Computed values

Calculations on BaGa2O4 [P6322] with r2SCAN yield a conduction-band effective mass parallel to the ab plane of 0.37 m_0 and an electron mass parallel to the c-axis of 0.44 m_0. With r2SCAN, we obtain for ZrAsS [Immm] a real part of the relative permittivity at 633 nm of 14 and an imaginary part of the dielectric constant at a wavelength of 633 nm of 22. Calculations on GdMoO₄F [P2₁/c] with r2SCAN yield an energy separation to the next valence band of the same spin of 0.00 eV. With r2SCAN+U, we obtain for TlNiPuCl₆ [P3̄1c] an energy above the convex hull of 56 meV/atom and a ρ of 4.37 g cm⁻³. Calculations on YAu₂Ge [Cmcm] with r2SCAN yield a Bader volume averaged over Y sites of 15.1 Å3, a Bader volume averaged over Au sites of 23.4 Å3 and a Bader volume averaged over Ge sites of 17.4 Å3. With r2SCAN+rVV10, we obtain for SiBCNH₃Cl₅ [P2₁/m] a Bader volume averaged over Si sites of 4.0 Å3, a Bader volume averaged over B sites of 2.5 Å3, a Bader volume averaged over C sites of 9.1 Å3, a Bader volume averaged over N sites of 15.2 Å3, a Bader volume averaged over H sites of 6.5 Å3 and a Bader volume averaged over Cl sites of 32.1 Å3. With r2SCAN+rVV10 shifted to the HSE06 gap, we obtain for Sr2ZnAsP [P21/m] a calculated absorption onset energy minus bandgap of 0.24 eV, a direct absorption edge (α = 10 μm⁻¹) of 2.09 eV, an α_dir(589 nm) of 11 per μm and an ideal solar cell efficiency for a 0.5 μm thick absorber with direct absorption only of 27.1 %. Calculations on YCuZn4 [Pmma] with r2SCAN yield a Bader volume averaged over Y sites of 16.1 Å3, a Bader volume averaged over Cu sites of 15.2 Å3 and a Bader volume averaged over Zn sites of 16.9 Å3. Calculations on La₃Ni₈Ag [R3m] with r2SCAN yield a dNN(Ni–Ni) of 2.50 Å, a NN La–Ni separation of 2.84 Å and a NN Ni–Ag separation of 2.88 Å. With r2SCAN+rVV10 shifted to the HSE06 gap, we obtain for C₇H₁₂Cl₆N₆O₆ [C2] a refractive index at 589 nm in a direction 28° from the a axis of 1.61, a RI at 589 nm (36° from the c axis) of 1.77 and a refractive index at 589 nm for light polarized along b of 1.79. Calculations on C8H7ClO2S [P21/c] with r2SCAN+rVV10 yield a mean atomic volume of 11 Å^3/atom. Calculations on CaYAgTe3 [C2/m] with r2SCAN with spin–orbit coupling yield an electronic band gap at the r2SCAN+SOC level of 0.51 eV. With r2SCAN+rVV10, we obtain for SeF [P1] an electron DOS mass mde of 2.3 m_0, an electron effective density of states (Nc) at 300 K of 8.9e+19 cm^-3, an energy difference between the first and second conduction bands of 0.34 eV, a valence-band hole effective mass of 1.7 m_0, a m*_DOS,h of 3.6 m_0 and an effective DOS Nv (T = 300 K) of 1.7e+20 cm^-3. Calculations on Sc3Ni4Sn4 [Immm] with r2SCAN yield a real part of the relative permittivity at 633 nm of 2.3 and an imaginary part of the dielectric constant at a wavelength of 633 nm of 16. With r2SCAN, we obtain for Eu₂Rh₅B₄ [Fmmm] a mean atomic volume of 14 Å^3/atom. In experiments on it, the volume is 13.91 Å³/atom (diffraction). With r2SCAN, we obtain for WRu₂Ir [Amm2] a density of states at the Fermi level with spin-orbit coupling of 0.63 per eV per atom and a cohesive energy with SOC of 6.77 eV/atom. Calculations on Gd₂Co₂I [P6̄m2] with r2SCAN yield a mean Bader effective charge QB of Gd of 1.43 e, a mean Bader effective charge QB of Co of -1.00 e and a mean Bader effective charge QB of I of -0.86 e. With r2SCAN+U, we obtain for CaLaNiO₄ [I4mm] an ε2 at 0.5 eV excluding the intraband (Drude) term of 4.8, an ε2 at 0.75 eV excluding the intraband (Drude) term of 4.2, an ε2 at 1 eV excluding the intraband (Drude) term of 4.0, an ε2 at 1.25 eV excluding the intraband (Drude) term of 6.0, an ε2 at 1.5 eV excluding the intraband (Drude) term of 3.3 and an ε2 at 2 eV excluding the intraband (Drude) term of 2.5. With r2SCAN+rVV10, we obtain for K2SmPuTe4 [P2/m] an E_form of -1.6 eV/atom. With r2SCAN, we obtain for CaPd₄Sn₂ [I4/mcm] a shear modulus of elasticity of 24.0 GPa, a Young's modulus E of 67.3 GPa, a Poisson's ratio ν of 0.40, a ρ of 8.52 g cm⁻³, a K of 114 GPa and a universal elastic anisotropy index of 0.93. Calculations on Bi₄Mn₃ScO₁₂ [C2] with r2SCAN+U yield an elastic stiffness C44 of 44.3 GPa, an elastic stiffness C55 of 68.7 GPa, an elastic stiffness C66 of 64.9 GPa, an elastic stiffness C15 of 14.5 GPa, an elastic stiffness C25 of 5.7 GPa and an elastic stiffness C35 of -15.1 GPa. With r2SCAN, we obtain for Pd₃PtS₄ [P4₂/m] a conduction-band effective mass parallel to the ab plane of 0.54 m_0 and an electron mass parallel to the c-axis of 0.83 m_0. Calculations on PbO [P212121] with r2SCAN shifted to the HSE06 gap yield a n∞ of 2.46, an electronic dielectric constant of 6.06, a n at 589 nm of 2.65, a static electronic birefringence of 0.034, a birefringence Δn at 589 nm of 0.038 and an Abbe value of 8.8. In experiments on PbO (massicot, Pbcm), the size of the birefringence is 0.2. In experiments on PbO (phase not stated), the refractive index is 2.6 (approximate). With r2SCAN+rVV10, we obtain for (NH₃OH)₃PO₄ [R3c] a Bader volume averaged over N sites of 11.7 Å3, a Bader volume averaged over H sites of 2.1 Å3, a Bader volume averaged over P sites of 2.9 Å3 and a Bader volume averaged over O sites of 16.1 Å3. With r2SCAN, we obtain for TiCrSi₄ [P2] an E_form of -0.3 eV/atom. With r2SCAN, we obtain for HfCuAuZn [F-43m] a density of states at the Fermi level with spin-orbit coupling of 0.35 per eV per atom. With r2SCAN+rVV10, we obtain for C₁₂H₈AgN₃O₃S [P1̄] an energy above the convex hull of 382 meV/atom, an atomisation energy per atom of 5.05 eV/atom and a ρ of 2.19 g cm⁻³. With r2SCAN, we obtain for Mg₄IrPdGe₂ [P6̄m2] a mean Bader effective charge QB of Mg of 1.55 e, a mean Bader effective charge QB of Ir of -3.05 e, a mean Bader effective charge QB of Pd of -2.15 e and a mean Bader effective charge QB of Ge of -0.50 e. Calculations on Sc₂Co₂Sn [Cmmm] with r2SCAN yield a DOS(EF) of 0.42 per eV per atom. With r2SCAN, we obtain for Ca₃TaNb₃N₈ [R3̄m] a real part of the relative permittivity at 633 nm of 8.3 and an imaginary part of the dielectric constant at a wavelength of 633 nm of 1.2. With r2SCAN, we obtain for SrAg₂Ga₂ [I4/mmm] a calculated band gap of 0.0 eV. With r2SCAN+rVV10, we obtain for Bi₂TeSeBr₂ [P3m1] an occupied Te 5p band center relative to the valence band maximum of -1.71 eV, a 4p-projected electron count per Se site in the occupied bands of 4.4, an occupied Se 4p band center relative to the valence band maximum of -2.14 eV, a 4p-projected electron count per Br site in the occupied bands of 5.4 and an occupied Br 4p band center relative to the valence band maximum of -2.45 eV.